Calculated properties

Task: estimate the DFT-HSE06 result for orthorhombic potassium plutonium sulfide (KPu2S6) in No. 71.
Answer: calculated bandgap energy 0.3 eV

Task: estimate the G0W0@r2SCAN, plus r2SCAN's shift by spin-orbit coupling result for Ruddlesden-Popper distrontium titanate in No. 139 (based on the r2SCAN crystal structure).
Answer: calculated bandgap energy 3.8 eV
Experiment gives it a band gap of 3.25 eV (powder, photoelectrochemical photocurrent spectrum).

Task: estimate the DFT-HSE06 result for monoclinic sodium iron vanadium sulfide (NaFeVS3) in No. 11.
Answer: calculated bandgap energy 1.6 eV

Q: What does GW (G0W0@r2SCAN) give for orthorhombic barium yttrium copper selenide (BaYCuSe3) in No. 63?
A: The calculated bandgap energy is 2.1 eV.

Q: What does DFT-HSE06 give for hexagonal Ca5V3O14 in No. 176?
A: The calculated bandgap energy is 2.3 eV.

Task: estimate the GW (G0W0@r2SCAN) result for monoclinic ordered CuBSe1.5S0.5 in No. 5.
Answer: calculated bandgap energy 2.5 eV

Task: estimate the DFT-HSE06 result for Li2CeBiS4 in P2/m.
Answer: calculated bandgap energy 2.4 eV

Task: estimate the revTPSS result for trigonal antimony(III) iodide (remark: it relaxed far from the starting structure).
Answer: calculated bandgap energy 2.3 eV
In experiments on it, the band gap is 2.3 eV.

Task: estimate the DFT-r2SCAN result for tetragonal ordered Hf2.5Ti0.5Fe2 in No. 123.
Answer: calculated bandgap energy 0.0 eV